Formula & Space group & System & Theory & Remark & Calculated E$_{gap}$ [eV] & observed \\
\hline
CaNi$_3$Al$_2$ & P6/mmm, #191 & - & DFT-HSE06 & - & 0.00 & - \\
RbMg$_4$P$_2$As & P4/mmm, #123 & +2.4% axial strain in the [100] direction & DFT-PBEsol & - & 1.03 & - \\
ZnLa$_2$ & C2/c, #15 & lattice fixed to that of MgLa$_2$ & optB88-vdW & - & 0.00 & - \\
In3GaP3As & Pm & at 2 GPa & DFT-r2SCAN & - & 1.01 & - \\
LaCuSi & P6$_3$/mmc, #194 & - & DFT-PBEsol & - & 0.00 & - \\
Mg$_2$Cd$_3$Te$_5$ & R3m, #160 & biaxially strained by -3% in the (10$\bar{1}$0) plane, cell otherwise fixed & DFT-HSE06 & - & 2.12 & Cd0.6Mg0.4Te (alloy, F-43m): band gap 2.35 eV (film, 5 K) \\
CsInW$_2$O$_8$ & P$\bar{3}$m1, #164 & - & optB88-vdW & - & 4.66 & - \\
LaCd & Cmcm, #63 & - & LAK & - & 0.00 & - \\
TaNbCSe$_2$ & P3m1, #156 & - & DFT (LDA) & - & 0.00 & - \\
Hf$_2$InGa & P4/mmm, #123 & - & DFT-HSE06 & - & 0.00 & - \\
InAl$_2$BSb$_4$ & P3m1, #156 & - & HISS & - & 0.00 & - \\
chalcostibite CuSbS$_2$ & Pnma, #62 & under biaxial strain of -0.8% in the (001) plane & WC & - & 0.64 & CuSbS2 (Pnma): band gap 1.5 eV (direct, p-type) \\
GaAlN$_2$ & P$\bar{4}$m2, #115 & under biaxial strain of +1.6% in the (001) plane & DFT-HSE06 & - & 3.98 & - \\
Na$_2$InSbIBr$_5$ & P1, #1 & - & GW (G0W0 from r2SCAN) & - & 3.03 & - \\
chalcopyrite CdSnAs$_2$ & - & under biaxial strain of +0.8% in the (110) plane & DFT-PBEsol & - & 0.00 & unstrained CdSnAs2 (chalcopyrite, I-42d): band gap 0.26 eV \\
NbVF$_6$ & I4/mmm, #139 & - & DFT-HSE06 & doubtful & 2.19 & - \\